Formation energy: calculated and measured

kingstonite (Rh3S4): calculated: r2SCAN -0.619 eV/atom | expt.: -357.73 kJ/mol, or -0.52966 eV/atom (formation enthalpy, 298 K)
CsCl (Pm-3m): calculated: PBE+D4 -2.102 eV/atom; LDA -2.169 eV/atom | expt.: -443.04 kJ/mol, or -2.2959 eV/atom (formation enthalpy, 298 K)
chalcopyrite CdSiAs2: calculated: LDA -0.1 eV/atom; r2SCAN -0.204 eV/atom; HSE06 -0.189 eV/atom | expt.: -74.5 kJ/mol, or -0.193 eV/atom (formation enthalpy)
ErGa3 (Pm-3m): calculated: PBE -0.509 eV/atom; r2SCAN -0.545 eV/atom | expt.: -206.4 kJ/mol, or -0.5348 eV/atom (formation enthalpy, high-temperature direct synthesis calorimetry)